DFT results

According to r2SCAN+rVV10, Cd2HgTe3 [Cmc21, No. 36] has a bulk modulus B0 of 43 GPa.

At the HSEsol level, Cd2ZnSe3 [Imm2] shows a calculated minimum direct energy gap of 1.61 eV, a calculated band gap with SOC of 1.49 eV, a density of 5.63 g/cm3 and an energy above the convex hull of competing phases of 8 meV atom⁻¹. As measured, Cd2ZnSe3 (alloy, P63mc) has a band gap of 1.99 eV (295 K, photoluminescence).

According to HSE06, BeZnSi2N4 [P21, No. 4] has a calculated minimum direct energy gap of 6.04 eV, a density of 4.16 g/cm3 and an energy above the convex hull of competing phases of 43 meV atom⁻¹.

At the r²SCAN level, TbAl2 [Fd-3m] shows a V/N of 20.2 A^3/atom.

According to HSE06, Zn4Ga2O7 [P63/mmc] (remark: with a line 95% as strong at 74 cm⁻¹) has a HSE06 main Raman peak position in the region above 50 cm⁻¹ of 654 cm-1.

According to Ziman's formula (on r2SCAN's electron-phonon coupling, with PBEsol's spin-orbit correction), AgPtK [Imma, No. 74] has a r2SCAN phonon-limited temperature coefficient of resistivity α at 300 K with any correction for spin-orbit coupling of 0.342 % per K.

At the r²SCAN level, AlVB [Cmcm, No. 63] shows a modulus of elasticity in shear of 147 GPa and a modulus of elasticity of 347 GPa.

According to Boltzmann equation in r2SCAN+U, Zn2Cr5P6O24 [P-1, No. 2] (remark: without scattering by spins) has a κ_lat anisotropy ratio (max/min) at 300 K from BTE calculations using r2SCAN with a Hubbard U correction of 1.19, a r2SCAN+U BTE phonon thermal conductivity κph in the direction of poorest heat conduction at 300 K of 4.51 W/(m K), a Tr(κph)/3 at 300 K from the phonon Boltzmann equation at the r2SCAN+U level of 5.01 W/(m K) and an average lattice thermal conductivity at 300 K for a grain size of 50 nm (r2SCAN+U) of 2.8 W/(m K).

At the r2SCAN+D4 level, LiZrSb [P4/nmm] shows a modulus of elasticity in shear of 44 GPa and a modulus of elasticity of 110 GPa.

At the r²SCAN level, beta-Si3N4 shows a lattice thermal conductivity along the a axis at 300 K from the Boltzmann transport equation with r2SCAN of 133.54 W/(m K), a κ_lat,b (300 K, BTE, r2SCAN) of 133.54 W/(m K), a c-axis κ_lat at 300 K from first-principles Boltzmann transport (r²SCAN) of 314.34 W/(m K), a mean free path above which phonons carry half of the heat at 300 K (Boltzmann transport, r²SCAN) of 236.3 nm, an isotopically pure average lattice thermal conductivity at 300 K (r2SCAN, BTE) of 204.05 W/(m K) and a four-phonon (4ph) share of scattering among the phonons responsible for heat transport at 300 K from the Peierls–Boltzmann equation in r2SCAN of 1.8 %. Experimentally, it has a thermal conductivity of 69 W/(m K) (in the basal plane, 300 K) and a thermal conductivity of 180 W/(m K) (β, single crystal, along c, single grain within a sintered ceramic, thermoreflectance microscopy).

At the HSE06 level, CuY4Te3 [Cmmm, No. 65] (remark: without scattering by electrons; metallic, and in good metals electrons carry most of the heat; the lattice part leaves out scattering by electrons, so may be too high) shows a κL along a at 300 K (HSE06, BTE) of 8.29 W/(m K), a lattice contribution to the thermal conductivity along b at 300 K (Boltzmann transport, HSE06 hybrid functional) of 6.43 W/(m K), a HSE06 lattice thermal conductivity κ_lat in the c direction at 300 K from the phonon Boltzmann equation of 7.61 W/(m K), a mean phonon thermal conductivity κph at 300 K for isotopically pure material (Boltzmann transport, HSE06) of 7.54 W/(m K) and a largest eigenvalue of the κl tensor at 300 K (HSE06 + BTE) of 8.29 W/(m K).

According to r²SCAN, Ga3Co2Th [P6/mmm, No. 191] has a bulk modulus B0 of 123 GPa.